| formula | space group | system | theory | remark | result | lab value |
|---|---|---|---|---|---|---|
| Ag2Cu2Al | R3m | -0.8% biaxial strain in the (0001) plane | PBEsol | - | electronic density of states near the Fermi level (within about 0.2 eV) 0.291 states/eV per atom; E_strain 1.409 meV atom⁻¹; average in-plane stress (tensile positive) -1.871 GPa | - |
| Si5C4Sn | R3m | at 20 GPa | LDA | - | electronic density of states near the Fermi level (within about 0.2 eV) 0.261 states/eV per atom | - |
| AuTe2I | Pmma | - | PBE+D3(BJ) | doubtful | electronic density of states near the Fermi level (within about 0.2 eV) 0.110 states/eV per atom | - |
| Ti5NiBSi2 | Amm2, orthorhombic | +2% (001) biaxial strain | LDA | - | electronic density of states near the Fermi level (within about 0.2 eV) 0.952 states/eV per atom | - |
| fct CoPt | - | - | PBE | - | electronic density of states near the Fermi level (within about 0.2 eV) 1.139 states/eV per atom; Fermi-surface average of vF 3.794 10⁵ m/s; spin polarisation of the electronic states near the Fermi level -64.51 %; largest local spin magnetic moment μ_spin 1.905 μB | ordered moment 1.7 μB (for Co, on a powder) |
| RuNiGe4 | R-3m | on the lattice of RuNiSi4 | r2SCAN | - | electronic density of states near the Fermi level (within about 0.2 eV) 0.316 states/eV per atom | - |
| rock-salt VN | - | - | PW91 | - | electronic density of states near the Fermi level (within about 0.2 eV) 0.865 states/eV per atom; Fermi-surface average of vF 4.189 10⁵ m/s; G_VRH 161.5 GPa; Young's modulus (Voigt–Reuss–Hill average) 414.6 GPa; elastic modulus C11 621.9 GPa; elastic modulus C12 168.4 GPa | shear modulus 159 GPa (isotropic average), Young's modulus 380 GPa (cubic, 298 K); VN (Fm-3m): C12 135 GPa (film, line-focus acoustic microscopy); VN (cubic, Fm-3m): C11 530 GPa (epitaxial single-crystal film on MgO(001), 1.2 um thick, SAW velocity directional variation) |
| HfZr2TiSi4 | Pmm2, orthorhombic | at p = 12 GPa | r2SCAN | - | electronic density of states near the Fermi level (within about 0.2 eV) 0.426 states/eV per atom | - |
| TiZrN2 | P4/mmm | - | optB86b-vdW | - | electronic density of states near the Fermi level (within about 0.2 eV) 0.411 states/eV per atom; Fermi-surface average of vF 7.348 10⁵ m/s | - |
| SnSiGe2 | R3m, rhombohedral | ε = +1.6% along [0001], all other strain components zero | revTPSS | - | electronic density of states near the Fermi level (within about 0.2 eV) 0.058 states/eV per atom; E_strain 2.568 meV atom⁻¹; uniaxial stress σ (positive in tension) 1.996 GPa | - |
| ScInAl2As4 | P4/mmm | - | PBE | - | electronic density of states near the Fermi level (within about 0.2 eV) 0.316 states/eV per atom | - |
| Au5Cl3Br2 | Immm, orthorhombic | - | WC | - | electronic density of states near the Fermi level (within about 0.2 eV) 0.211 states/eV per atom | - |
| Ti5AlSiC3 | R3m, rhombohedral | using the Hf5AlSiC3 cell parameters | r2SCAN | - | electronic density of states near the Fermi level (within about 0.2 eV) 0.389 states/eV per atom | - |
| Ti2TaMoSi4 | Pmm2 | - | r2SCAN | - | electronic density of states near the Fermi level (within about 0.2 eV) 0.387 states/eV per atom | - |
| Ni2PBr | P3m1, trigonal | - | revTPSS | - | electronic density of states near the Fermi level (within about 0.2 eV) 0.913 states/eV per atom; Fermi-surface average of vF 2.644 10⁵ m/s; spin polarisation of the electronic states near the Fermi level -45.39 %; largest local spin magnetic moment μ_spin 0.667 μB | - |
| YRh2 | Fd-3m | - | PBEsol | doubtful: the k-mesh, or the interpolation on it, may be too coarse | electronic density of states near the Fermi level (within about 0.2 eV) 0.558 states/eV per atom | - |
| MoNbN2 | P4/mmm, tetragonal | - | LDA (VWN) | - | electronic density of states near the Fermi level (within about 0.2 eV) 0.597 states/eV per atom; Fermi-surface average of vF 5.789 10⁵ m/s | - |
| PdAu | R-3m, rhombohedral | +0.75% (10-10) biaxial strain | revPBE | - | electronic density of states near the Fermi level (within about 0.2 eV) 0.631 states/eV per atom; Fermi-surface average of vF 5.251 10⁵ m/s | - |
| TiV2 | Fd-3m, cubic | ε = +1.5% along [111], all other strain components zero | optB88-vdW | - | electronic density of states near the Fermi level (within about 0.2 eV) 2.595 states/eV per atom | - |
| 1T-TiSe2 | P-3m1 | at 6 GPa | GFN1-xTB (tight binding) | doubtful: it relaxed to a cell whose proportions differ from the given one's by over 8% | electronic density of states near the Fermi level (within about 0.2 eV) 2.002 states/eV per atom; Fermi-surface average of vF 0.586 10⁵ m/s | - |
| B2 HfCo | Pm-3m | - | PBEsol | - | electronic density of states near the Fermi level (within about 0.2 eV) 0.987 states/eV per atom; largest local spin magnetic moment μ_spin 0.725 μB | - |
| CoPt2NiSi2 | R3m, rhombohedral | - | WC | - | electronic density of states near the Fermi level (within about 0.2 eV) 0.328 states/eV per atom | - |
| NbW | Cmm2 | - | PBE | - | electronic density of states near the Fermi level (within about 0.2 eV) 0.653 states/eV per atom | - |
| Zr4TaC5 | I4/mmm, tetragonal | +1.6% [100] uniaxial strain | PBEsol | - | electronic density of states near the Fermi level (within about 0.2 eV) 0.207 states/eV per atom; E_strain 4.026 meV atom⁻¹; uniaxial stress σ (positive in tension) 6.623 GPa | - |
| Cd2FeClBr5 | P3m1 | - | PBE+rVV10L | - | electronic density of states near the Fermi level (within about 0.2 eV) 0.405 states/eV per atom; spin polarisation of the electronic states near the Fermi level -100 %; largest local spin magnetic moment μ_spin 3.505 μB | - |
| SmTe | Fm-3m | - | r2SCAN | - | electronic density of states near the Fermi level (within about 0.2 eV) 1.021 states/eV per atom; Fermi-surface average of vF 1.658 10⁵ m/s; spin polarisation of the electronic states near the Fermi level 83.80 %; largest local spin magnetic moment μ_spin 5.458 μB | - |
| Ta2WCN2 | Pm, monoclinic | +3.6% [001] uniaxial strain | AM05 | - | electronic density of states near the Fermi level (within about 0.2 eV) 0.155 states/eV per atom | - |
| NaY2ScS4 | C2/m | -1.5% uniaxial strain along [010] | PBE | doubtful: the average over energy may be far from the value at the Fermi level itself, and can even change the other way | electronic density of states near the Fermi level (within about 0.2 eV) 0.355 states/eV per atom | - |
| CuGaTe2 | R-3m, rhombohedral | - | rSCAN | - | electronic density of states near the Fermi level (within about 0.2 eV) 0.608 states/eV per atom; Fermi-surface average of vF 6.513 10⁵ m/s | - |
| ZnAl | R-3m, rhombohedral | +2% (0001) biaxial strain | PBE | - | electronic density of states near the Fermi level (within about 0.2 eV) 0.317 states/eV per atom; Fermi-surface average of vF 14.15 10⁵ m/s; average in-plane stress (tensile positive) 1.846 GPa | - |
| Co2NiSi6 | Immm, orthorhombic | - | SCAN | - | electronic density of states near the Fermi level (within about 0.2 eV) 0.202 states/eV per atom | - |
| NbZr2O6 | P-3m1 | +2.4% biaxial strain in the (0001) plane | r2SCAN | doubtful: the average over energy may be far from the value at the Fermi level itself, and can even change the other way | electronic density of states near the Fermi level (within about 0.2 eV) 0.684 states/eV per atom | - |